Task: estimate the SOGGA11 result for MgAg2Sr2O2Se2 [#139].
Answer: mean atomic volume 19 Å³ per atom

Q: What does MACE-MPA-0 (machine-learned potential) give for FeCuBr2I2 [#1] (biaxially strained by +2% in the (001) plane, cell otherwise fixed)?
A: The E_strain is 0.974 meV per atom and the direction-averaged in-plane stress σ_ip (positive for tension) is 0.204 GPa.

Task: estimate the DFT-PBEsol result for Mg3BeSe2Te2 [#25].
Answer: static dielectric constant κ 9

Q: What does rev-vdW-DF2 give for WSeTe [P-3m1]?
A: The enthalpy of formation is -0.3 eV/atom.

Task: estimate the rVV10 result for UPd2Si2 [I4/mmm].
Answer: magnetic moment per atom 0.0 μB per atom

Q: What does rVV10 give for Pd2Se3 [#166]?
A: The incompressibility is 72 GPa.

Task: estimate the DFT-r2SCAN result for V2WMn2 [R-3m] (remark: doubtful: a missing or small moment may come from starting with too little spin, or none).
Answer: electronic DOS in a window of about ±0.2 eV centered on the Fermi energy 0.813 states/eV per atom

Task: estimate the TM result for CaCuOS [P63mc].
Answer: electronic DOS in a window of about ±0.2 eV centered on the Fermi energy 0.767 states/eV per atom

Q: What does HSE06+D3(BJ) give for C2H7ClN4O5 [P21/c] (at 6 GPa)?
A: The lowest zone-center optical phonon frequency (negative if imaginary) is 73.04 cm^-1.

Q: What does DFT-r2SCAN give for Y5Ge2O12 [#12] (uniaxial [100] strain of -3.6%)?
A: The longest center-to-vertex distance in the Y coordination polyhedron is 2.389 Å and the average lateral strain is 1.262 %.

Q: What does DFT (LDA) give for Pt2ZrSe3Te3 [#156]?
A: The electronic DOS in a window of about ±0.2 eV centered on the Fermi energy is 0.272 states/eV per atom.

Q: What does DFT-r2SCAN give for CrCoLa2O6 [#148]?
A: The maximum spin magnetic moment on a single atom is 2.810 Bohr magnetons.

Q: What does DFT-r2SCAN give for SnSi2O6 [C222] (-1.2% biaxial strain in the (001) plane)?
A: The hole effective mass (harmonic mean over directions) is 1.891 m₀, the E_strain is 1.574 meV per atom and the direction-averaged in-plane stress σ_ip (positive for tension) is -1.145 GPa.

Task: estimate the DFT-r2SCAN result for NiPd2Sc [#123] (ferromagnetic (001) planes stacked antiferromagnetically).
Answer: magnetic moment per atom 0.0 μB per atom

Q: What does DFT-r2SCAN give for GaPd2Zr [#225]?
A: The electronic DOS in a window of about ±0.2 eV centered on the Fermi energy is 0.625 states/eV per atom and the average band velocity magnitude at E_F is 4.254 10⁵ m/s.

Q: What does DFT-r2SCAN give for MgPbSSe [#160] (ordered, space group R3m, 25% unlike pairs)?
A: The enthalpy of formation is -1.1 eV/atom.

Task: estimate the MVS result for Cd3PbSeTe3 [P3m1].
Answer: electron effective mass m* 0.35 m₀

Task: estimate the DFT-PBEsol result for orthorhombic Ta3N5 (+1% (100) biaxial strain) (remark: doubtful).
Answer: hole effective mass (harmonic mean over directions) 0.518 m₀

Task: estimate the DFT-r2SCAN result for GaIr3Mg2 [#166].
Answer: mean atomic volume 16 Å³ per atom

Q: What does DFT-PBEsol give for IrNbSi [#189] (in the MoIrSi lattice)?
A: The mean distance to the closest neighbouring atom is 2.435 Å and the Nb-site bond length averaged over the 15 nearest neighbours is 2.899 Å.

Q: What does HSE06+D3(BJ) give for Sn3ZrS6Te2 [#156] (remark: doubtful: it includes the strain energy of another functional's geometry)?
A: The enthalpy of formation is -0.7 eV/atom.

Task: estimate the DFT-r2SCAN result for KMgSbBr2Cl4 [C2].
Answer: mean atomic volume 31 Å³ per atom

Q: What does r2SCAN+rVV10 give for TiSnTe4 [#10]?
A: The enthalpy of formation is -0.5 eV/atom.

Task: estimate the HSE06+D3 result for GeSe2 [#14].
Answer: computed E_gap 2.6 eV
Measurements on GeSe2 (amorphous) find an optical gap of 2.25 eV.

Task: estimate the DFT-PBEsol result for Cu4Al [P213].
Answer: mean atomic volume 12 Å³ per atom

Q: What does PET-OMAD-S (machine-learned potential) give for Sc2Pd4ZnIn [R-3m] (+1.5% biaxial strain in the (11-20) plane, other dimensions held)?
A: The E_strain is 6.167 meV per atom and the direction-averaged in-plane stress σ_ip (positive for tension) is 3.902 GPa.

Task: estimate the DFT-r2SCAN result for V2TiN [#129].
Answer: mean atomic volume 12 Å³ per atom

Task: estimate the r2SCAN+rVV10 result for a sheet of VCl3.
Answer: magnetic moment per atom 0.5 μB per atom

Q: What does MACE-MPA-0 (machine-learned potential) give for CaSn2Te3 [Immm] (remark: without LO-TO splitting)?
A: The top zone-centre optical mode is 145 cm^-1.

Task: estimate the DFT-HSE06 result for epsilon-SnAg3 (remark: doubtful: it includes the strain energy of another functional's geometry).
Answer: enthalpy of formation 0.0 eV/atom
In the lab, it shows a formation enthalpy of -18.76 kJ/mol (298.15 K, solid-state EMF at 327-427 K).

Task: estimate the r2SCAN+rVV10 result for NaCaLuH6 [P-6] (+1.6% biaxial strain in the (11-20) plane) (remark: doubtful).
Answer: hole effective mass (harmonic mean over directions) 1.287 m₀

Q: What does v2-sregTM give for Pt2Sn3S7Se3 [#156]?
A: The hole effective mass (harmonic mean over directions) is 2.138 m₀.